Simulation summary

HSE06 predicts that Rb2KBiF6 [C2/m] has a mean atomic volume of 21 Å3/atom. Measurements on Rb2KBiF6 (Fm-3m) find a volume of 20.56 Å³/atom (diffraction).